First-principles data

B<sub>2</sub>STa<sub>3</sub> (P6<sub>3</sub>/mmc) / r2SCAN meta-GGA / atomic volume: 13.3 Å³ per atom
Cu<sub>4</sub>Si (I4/m), +0.75% uniaxial strain along [001] / optB88-vdW / atomic volume: 12.1 Å³ per atom
InPd<sub>3</sub> (Pm-3m) / DFT-LDA / atomic volume: 15.2 Å³ per atom
GaMgRhZn (F-43m) / r2SCAN meta-GGA / atomic volume: 14.6 Å³ per atom
cubic CdTe, +2% uniaxial strain along [001] / PET-OMat-S (machine-learned potential) / atomic volume: 36.5 Å³ per atom; vs expt.: unstrained CdTe (F-43m): volume 34.01 Å³/atom (diffraction)
Cd<sub>3</sub>STe<sub>2</sub> (Cm) / TM / atomic volume: 31.1 Å³ per atom
MoO<sub>8</sub>V<sub>2</sub> (Cmm2), +1% uniaxial strain along [001] / HSE06 hybrid DFT (remark: doubtful: it relaxed to a cell whose proportions differ from the given one's by over 8%) / atomic volume: 14.3 Å³ per atom; vs expt.: unstrained MoO8V2 (Cmm2): volume 13.18 Å³/atom (diffraction)
Ba<sub>2</sub>CoO<sub>3</sub> (Immm) / HSE06 hybrid DFT (remark: doubtful) / atomic volume: 16.7 Å³ per atom
Al<sub>2</sub>CuNiPt<sub>2</sub> (R3m) / rMS-RPBEl / atomic volume: 16.2 Å³ per atom
Cl<sub>6</sub>NaV (R-3) / DFT-LDA (remark: doubtful: it relaxed to a cell whose proportions differ from the given one's by over 8%) / atomic volume: 21.6 Å³ per atom
WIr2Si2 (P-3m1) / PET-MAD-S 1.6 (machine-learned potential) (remark: doubtful: it relaxed to a cell whose proportions differ from the given one's by over 8%) / atomic volume: 15.0 Å³ per atom
ordered Si<sub>0.5</sub>Sn<sub>0.5</sub> (Amm2) / MS1 / atomic volume: 27.1 Å³ per atom
NbV<sub>4</sub>Zr (F-43m) / optB88-vdW / atomic volume: 15.7 Å³ per atom
ordered Mg<sub>0.5</sub>Cd<sub>0.5</sub>SiSb<sub>0.5</sub>P<sub>1.5</sub> (P1) / r2SCAN meta-GGA / atomic volume: 23.0 Å³ per atom
ordered Ga<sub>0.75</sub>Al<sub>0.25</sub>P<sub>0.25</sub>As<sub>0.75</sub> (Pmm2), +1.5% biaxial strain in the (001) plane / GFN1-xTB (tight binding) / atomic volume: 23.4 Å³ per atom
B5PAs2Sb2 (Imm2) / r2SCAN meta-GGA / atomic volume: 14.9 Å³ per atom